First-principles data

According to GW (G0W0 from r²SCAN), Hf2RuPdP2 (I-42d) has a calculated minimum direct band gap of 1.060 eV.
At the rVV10 level, C16H10CdN4S4 (C2) shows a calculated minimum direct band gap of 2.605 eV.
According to HSEsol, ZrSnPtSe6 (R3) (at 1 GPa) has a calculated minimum direct band gap of 1.541 eV.
At the PBE0 level, monoclinic Mg6S3SeTe2 (Cm) shows a calculated minimum direct band gap of 3.328 eV.
According to GLLB-SC, triclinic Mg2SiGeO6 (P1) (uniaxial [001] strain of -1.5%) has a calculated minimum direct band gap of 2.756 eV.
As measured, CuGaTe2 (I-42d) has a band gap of 1.2 eV. According to GLLB-SC, chalcopyrite CuGaTe2 has a calculated minimum direct band gap of 0.949 eV.
At the DFT-HSE06 level, monoclinic Ca2NbN3 (C2/c) shows a calculated minimum direct band gap of 3.497 eV.
At the WC level, cubic BeHg3S4 (P-43m) shows a calculated minimum direct band gap of 0.492 eV.
According to B1WC, orthorhombic InAl7As8 (Pmm2) has a calculated minimum direct band gap of 2.110 eV.
According to GW (G0W0 from r²SCAN), rhombohedral PbSnMg2Se4 (R3m) has a calculated minimum direct band gap of 1.087 eV.
According to DFT-PBEsol, monoclinic Ti4Ru6Bi2SbAs (Cm) (biaxially strained by -3% in the (001) plane, cell otherwise fixed) (remark: doubtful: the gap is so narrow that the bands may be crossed or inverted) has a calculated minimum direct band gap of 0.403 eV.
According to DFT-HSE06, monoclinic LiAuH2S2 (Pm) (at 9 GPa) has a calculated minimum direct band gap of 1.989 eV.